- Na<sub>2</sub>RbH<sub>3</sub> in Immm: mBEEF average volume per atom 19.0 Å^3/atom
- AuKCs<sub>2</sub>F<sub>6</sub> in Fm-3m: DFT-PBEsol average volume per atom 19.7 Å^3/atom
- LaPdMnGe2 in I-4m2: MACE-MPA-0 (machine-learned potential) average volume per atom 19.7 Å^3/atom
- AuPdRhZr in Pmmm, -0.8% uniaxial strain parallel to [010]: SOGGA average volume per atom 15.7 Å^3/atom
- WB<sub>2</sub> (tungsten diboride) in Pmmn: rev-vdW-DF2 average volume per atom 9.5 Å^3/atom [observed: WB2 (P6/mmm): volume 8.03 Å³/atom (diffraction)]
- Ga<sub>2</sub>AgY<sub>3</sub> in P4/mmm: PET-OMat-S (machine-learned potential) average volume per atom 23.3 Å^3/atom
- MgSrO<sub>2</sub> in P4/nmm: B3PW91 average volume per atom 13.8 Å^3/atom
- CdPb<sub>3</sub>Te<sub>4</sub> in Pmmm: DFT-r2SCAN average volume per atom 33.2 Å^3/atom
- SnIn<sub>2</sub>S in I-42d, +0.75% uniaxial strain parallel to [110]: DFT-HSE06 average volume per atom 31.1 Å^3/atom
- CuCd<sub>2</sub>MgO<sub>4</sub> in R3m: DFT-r2SCAN average volume per atom 13.8 Å^3/atom
- MgHfF6 in Fm-3m: PET-MAD-S 1.6 (machine-learned potential) average volume per atom 15.7 Å^3/atom
- Ni<sub>4</sub>TiSc in F-43m: r2SCAN+rVV10 average volume per atom 12.7 Å^3/atom
- In3GaAl2P6 in P-4m2: DFT-r2SCAN average volume per atom 22.9 Å^3/atom
- MgHg3S2Te2 in R3m: PBEsol+D3(BJ) average volume per atom 28.5 Å^3/atom
- Ag<sub>4</sub>PdCa in F-43m: DFT-r2SCAN average volume per atom 19.2 Å^3/atom
- Ga<sub>3</sub>Cu<sub>2</sub> in P-3m1: r2SCAN+SOC average volume per atom 14.9 Å^3/atom
- CdMg<sub>3</sub>S<sub>3</sub>Se in Cm: DFT (LDA) average volume per atom 23.8 Å^3/atom
- HfTiO<sub>4</sub> in I4<sub>1</sub>/a: DFT-HSE06 average volume per atom 10.6 Å^3/atom
- K3O4F in I4/mmm: AM05 average volume per atom 17.9 Å^3/atom
- In<sub>2</sub>Al<sub>2</sub>GaBAs<sub>6</sub> in Cm: DFT-PBEsol average volume per atom 22.6 Å^3/atom
- PtV<sub>4</sub> in R-3m: DFT-HSE06 average volume per atom 13.3 Å^3/atom
- Li<sub>2</sub>GeF<sub>6</sub> (lithium hexafluorogermanate) in P-31m: SevenNet-0+D3(BJ) (machine-learned potential) average volume per atom 9.9 Å^3/atom [observed: Li2GeF6 (P321): volume 10.48 Å³/atom (diffraction)]
- MgCdHg2Se4 in I-42m, +1.6% uniaxial strain along [100]: DFT-PBEsol average volume per atom 28.0 Å^3/atom
- Ag<sub>2</sub>NaKC<sub>4</sub>N<sub>4</sub> in P2/m, pressure: 2 GPa: PBE0 average volume per atom 18.1 Å^3/atom
- SrNiSeO6 in P312, at 6 GPa: DFT-r2SCAN average volume per atom 11.7 Å^3/atom
- SnPb3STeSe2 in Pmm2: DFT-PBEsol average volume per atom 28.8 Å^3/atom
- RuSi<sub>2</sub> in Fm-3m: OFR2 average volume per atom 14.9 Å^3/atom
- Ba<sub>3</sub>NP in P6<sub>3</sub>/mmc: rev-vdW-DF2 average volume per atom 30.5 Å^3/atom
- LiH2I in P21/m: SevenNet-0+D3(BJ) (machine-learned potential) (remark: doubtful) average volume per atom 18.5 Å^3/atom
- Ca3FeNb2O9 in P-3m1: DFT-PBEsol average volume per atom 12.2 Å^3/atom
- SrC<sub>6</sub> in R-3m: PET-OMat-S (machine-learned potential) average volume per atom 11.5 Å^3/atom
- Zn<sub>2</sub>Ag<sub>3</sub>CuY in Fmm2: DFT-PBEsol average volume per atom 16.7 Å^3/atom